AlBN2(11-20) surface (R3m, #160), film thickness 7.1 Å | HSE06@PBE | calculated band gap 3.36 eV
wurtzite InSb (P63mc, #186) | PW91 | calculated band gap 0.00 eV [experiment: InSb (zincblende, F-43m): band gap 0.18 eV (298 K)]
α-CsCl(110) surface, film thickness 11.5 Å | HSE06@PBE | calculated band gap 5.64 eV [experiment: bulk CsCl (CsCl type, Pm-3m): band gap 8.3 eV (mostly low-temperature values)]
Pd2Pt2SiGe3 (I4mm, #107) | PBE | calculated band gap 0.00 eV
Tl2O (R-3m, #166) | LDA (VWN) | calculated band gap 0.34 eV
1T-HfSe2, 2D form, 1 monolayer | HSE06@PBE | calculated band gap 1.44 eV [experiment: bulk HfSe2 (P-3m1): band gap 1.1 eV]
InAlPAs (R3m, #160) | r²SCAN | calculated band gap 1.54 eV
CsKF2 (P4/mmm) | WC | calculated band gap 5.12 eV